Task: estimate the LDA result for hexagonal Co1 Li6 Sb2 (P-62m).
Answer: spin polarisation near the Fermi level -48.12 % and largest spin moment on one atom 1.200 μB

Q: What does MACE-MPA-0 (machine-learned potential) give for Mn6GaSn (P-6m2)?
A: The bulk modulus is 71 GPa.

Q: What does PBE give for RuRh2CoAl4 (P4mm) (-1.5% biaxial strain in the (001) plane)?
A: The volume is 12.8 Å³ per atom.

Q: What does SevenNet-l3i5+D3(BJ) (machine-learned potential) give for 3R-WS2 (biaxially strained by +1% in the (10-10) plane)?
A: The lowest optical phonon at the zone centre (negative if imaginary) is 241.9 cm⁻¹.

Q: What does LAK give for HfTiN2 (P-6m2)?
A: The density of states within about 0.2 eV of the Fermi level is 0.269 states/eV per atom and the mean Fermi velocity is 4.912 10⁵ m/s.

Q: What does PBE give for Ba2MgIrO6 (Fm-3m)?
A: The largest spin moment on one atom is 1.072 μB.

Q: What does PET-OMat-S (machine-learned potential) give for Ni7Sn4 (P-6m2)?
A: The volume is 14.8 Å³ per atom.

Task: estimate the PBEsol result for tetragonal Bi1 Mn2 O6 Sr1 (I4mm) (-1.2% [100] uniaxial strain).
Answer: volume 11.3 Å³ per atom

As measured, Cu1 N1 Sr1 (Pnma) has a volume of 17.92 Å³/atom (diffraction).
Q: What does vdW-DF2 give for hexagonal Cu1 N1 Sr1 (P6_3/mmc)?
A: The volume is 16.8 Å³ per atom.

Task: estimate the PBE+D3 result for orthorhombic Al1 As2 Ga3 N2 (Cmm2) (biaxially strained by +2% in the (001) plane).
Answer: calculated band gap 0.00 eV

Task: estimate the GW (G₀W₀@PBE) result for monoclinic Al1 Ga2 N4 Sc1 (Pm).
Answer: calculated smallest direct gap 3.926 eV

Q: What does rev-vdW-DF2 give for trigonal Se1 Te7 W4 (P3m1)?
A: The formation energy is -0.10 eV per atom.

Q: What does PBE+D4 give for In2GaAlAs4 (Pmm2) (remark: doubtful: the gap is so narrow that the bands may be inverted)?
A: The hole mass (harmonic mean over directions) is 0.058 m_e.

Q: What does PET-OMAD-S (machine-learned potential) give for ZrNiGe2 (Pmn21) (+1.5% biaxial strain in the (001) plane)?
A: The volume is 16.1 Å³ per atom.

Q: What does PBE give for orthorhombic Al1 Cs1 Se1 Te1 (Fmmm) (-1.5% [010] uniaxial strain)?
A: The lattice constant a is 6.998 Å, the lattice constant b is 12.23 Å, the lattice constant c is 13.24 Å, the density is 4.293 g/cm³, the mean distance to the nearest neighbour is 2.773 Å and the shortest distance from Cs to its first shell of neighbours is 3.499 Å.

Task: estimate the r2SCAN result for AlBP2 (P-3m1).
Answer: density of states within about 0.2 eV of the Fermi level 0.270 states/eV per atom

Task: estimate the PET-OMat-S (machine-learned potential) result for tetragonal Co1 Ni2 Ru1 Si8 (P4mm).
Answer: lowest optical phonon at the zone centre (negative if imaginary) 93.45 cm⁻¹

Q: What does PBEsol give for trigonal N6 Nb1 Ta3 V2 (P321) (biaxially strained by +0.8% in the (0001) plane)?
A: The energy relative to the unstrained cell is 2.781 meV/atom and the mean in-plane stress, positive in tension is 5.378 GPa.

Task: estimate the PBE result for orthorhombic Cs1 Cu2 I3 (Cmcm) (biaxially strained by +1.5% in the (010) plane).
Answer: hole mass (harmonic mean over directions) 1.454 m_e

Q: What does r2SCAN give for MoWN2 (P3m1)?
A: The density of states within about 0.4 eV of the Fermi level is 0.434 states/eV per atom and the energy relative to the P-6m2 order with 12% unlike pairs is -1.546 meV/atom.

Q: What does PET-MAD-S 1.6 (machine-learned potential) give for orthorhombic Ga1 In3 Se2 Te2 (F222)?
A: The volume is 29.9 Å³ per atom.

Measurements on unstrained Al4C3 (R-3m) find a highest zone-centre phonon of 864.4 cm⁻¹ (powder, Raman).
Task: estimate the PBEsol result for rhombohedral Al4C3 (R-3m) (+3.6% biaxial strain in the (11-20) plane) (remark: without LO-TO splitting).
Answer: highest zone-center phonon frequency 771 cm⁻¹

Q: What does PBE give for a two-dimensional crystal of In2 Te3 (in the unit cell of Sb2Te3)?
A: The lowest optical phonon at the zone centre (negative if imaginary) is -66.35 cm⁻¹.

Task: estimate the PBE result for tetragonal Hf3 O8 Sn1 (P-4m2).
Answer: volume 11.4 Å³ per atom

Task: estimate the CHGNet 0.3.0 (machine-learned potential) result for MgCdZn4O6 (R3) (remark: without LO-TO splitting).
Answer: highest zone-center phonon frequency 506 cm⁻¹

Task: estimate the PET-OMat-S (machine-learned potential) result for Rb2S (Fm-3m) (on the lattice of K2S).
Answer: shear modulus (Hill average) 6.93 GPa, Young's modulus (Hill average) 19.29 GPa, elastic constant C11 42.07 GPa, elastic constant C12 23.61 GPa and elastic constant C44 5.71 GPa

Q: What does PBEsol give for FePtPdNi (Pmmm) (-0.75% biaxial strain in the (010) plane)?
A: The calculated band gap is 0.00 eV.

Task: estimate the PBEsol result for a two-dimensional crystal of In2 Se1 Te1 (remark: doubtful).
Answer: ionization potential 5.33 eV

Q: What does WC give for cubic Hg2 O1 (Pn-3m) (remark: doubtful)?
A: The density of states within about 0.2 eV of the Fermi level is 0.427 states/eV per atom.

Task: estimate the PBEsol result for monoclinic Hf1 Si4 Ti3 (Pm).
Answer: density of states within about 0.2 eV of the Fermi level 0.303 states/eV per atom

Q: What does r2SCAN give for rock-salt BaSe (Fm-3m) (+3.6% uniaxial strain along [111])?
A: The mean electron effective mass is 0.42 electron masses.

Task: estimate the PBEsol result for monoclinic Co1 Pt1 Ru2 Si4 (Pm).
Answer: density of states within about 0.2 eV of the Fermi level 0.357 states/eV per atom, spin polarisation near the Fermi level -22.89 % and largest spin moment on one atom 0.425 μB